Calculated properties

Task: estimate the r2SCAN meta-GGA result for AlBP2 in R3m, #160 (shear strain of +3.6% between the [1-100] and [0001] directions).
Answer: energy relative to the unstrained cell 4.350 meV/atom and shear stress 2.393 GPa

Task: estimate the DFT (PBEsol) result for Ta3VC2 in Pm.
Answer: bulk modulus 257 GPa

Task: estimate the r2SCAN meta-GGA result for Y3Mg2Al in P4/mmm, #123.
Answer: density 3.619 g/cm³, mean distance to the nearest neighbour 3.219 Å, lattice constant a 3.737 Å, lattice constant c 11.25 Å and mean distance from the Mg site to its 8 nearest neighbours 3.277 Å

Q: What does SevenNet-0 (machine-learned potential) give for ordered Mg0.75Cd0.25 in Fm-3m, #225?
A: The formation energy is -0.04 eV/atom.
In experiments on Mg3Cd (D019, P63/mmc), the formation enthalpy is -22 kJ/mol.

Task: estimate the r2SCAN meta-GGA result for In2Al2AsSb3 in Pmm2, #25.
Answer: lowest optical phonon at the zone centre (negative if imaginary) 43.63 cm⁻¹, mean lattice thermal conductivity at 300 K 14.08 W/(m K) and mean lattice thermal conductivity at 300 K with a single isotope of each element 14.19 W/(m K)

Task: estimate the HSE06 hybrid DFT result for RbYIn2F6 in R3, #146 (remark: doubtful).
Answer: calculated band gap 4.37 eV

Q: What does PBEsol+DMFT give for PRhF6 in R-3, #148?
A: The calculated band gap is 3.32 eV.

Task: estimate the DFT (PBEsol) result for TiCrSn2O8 in Immm, #71.
Answer: longitudinal speed of sound in a polycrystal 7.694 km/s, transverse speed of sound in a polycrystal 4.097 km/s and elastic Debye temperature 612.5 K

Q: What does HSE06 hybrid DFT give for HfInSeS in R3m, #160?
A: The density of states within about 0.2 eV of the Fermi level is 0.380 states/eV per atom and the mean Fermi velocity is 5.669 10⁵ m/s.

Task: estimate the r2SCAN meta-GGA result for rock-salt SnP.
Answer: bulk modulus 82 GPa

Task: estimate the r2SCAN meta-GGA result for Au in Fm-3m, #225 (+1.5% (111) biaxial strain) (remark: doubtful: the k-mesh, or the interpolation on it, may be too coarse).
Answer: volume 17.7 Å³/atom
In experiments on unstrained Au (Fm-3m), the volume is 16.88 Å³/atom (293 K, diffraction).

Q: What does TPSS give for NbSi in Pnma?
A: The volume is 15.3 Å³/atom.

Q: What does DFT (PBEsol) give for TaV3Si2C2 in P3m1, #156 (lattice fixed to that of TaV3Ga2C2)?
A: The density of states within about 0.2 eV of the Fermi level is 0.708 states/eV per atom.

Q: What does r2SCAN+SOC give for MgPt4AgSb in P4/mmm, #123?
A: The density of states within about 0.2 eV of the Fermi level is 0.264 states/eV per atom.

Task: estimate the r2SCAN meta-GGA result for CaAl2P2 in R-3m (on the lattice of CaAl2As2).
Answer: calculated smallest direct gap 1.554 eV

Task: estimate the HSE06 hybrid DFT result for AlCo2Ni in P4/mmm (remark: doubtful: it relaxed to a cell whose proportions differ from the given one's by over 8%).
Answer: net magnetic moment 0.85 μB/atom

Q: What does DFT (PBEsol) give for PbCd4Se5 in Imm2, #44 (shear strain of +3.6% between the [100] and [010] directions) (remark: without LO-TO splitting)?
A: The highest zone-center phonon frequency is 187 cm-1.

Task: estimate the HSE06 hybrid DFT result for Cd7S5SeTe in R3m, #160.
Answer: density of states within about 0.4 eV of the Fermi level 0.074 states/eV per atom

Q: What does r2SCAN meta-GGA give for Cr2O in P-3m1, #164 (remark: not the ground state; doubtful)?
A: The lowest optical phonon at the zone centre (negative if imaginary) is -61.57 cm⁻¹.

Q: What does DFT (PBEsol) give for YPdAuAg in F222?
A: The density of states within about 0.4 eV of the Fermi level is 0.408 states/eV per atom.

Task: estimate the DFT (PBEsol) result for CaZn3V2O8 in R-3m, #166.
Answer: longitudinal speed of sound in a polycrystal 6.729 km/s, transverse speed of sound in a polycrystal 3.223 km/s and elastic Debye temperature 484.0 K

Q: What does PET-OMAD-S (machine-learned potential) give for Sr2N2Cl in C2/c?
A: The lowest optical phonon at the zone centre (negative if imaginary) is 86.91 cm⁻¹.

Task: estimate the DFT (PBEsol) result for MgCd3HgSeTe4 in Cm, #8.
Answer: formation energy -0.44 eV/atom

Q: What does MACE-MPA-0 (machine-learned potential) give for L12 FePt3 (uniaxially strained by +3% along [110], zero transverse strain) (remark: not the ground state; without LO-TO splitting)?
A: The highest zone-center phonon frequency is 175 cm-1.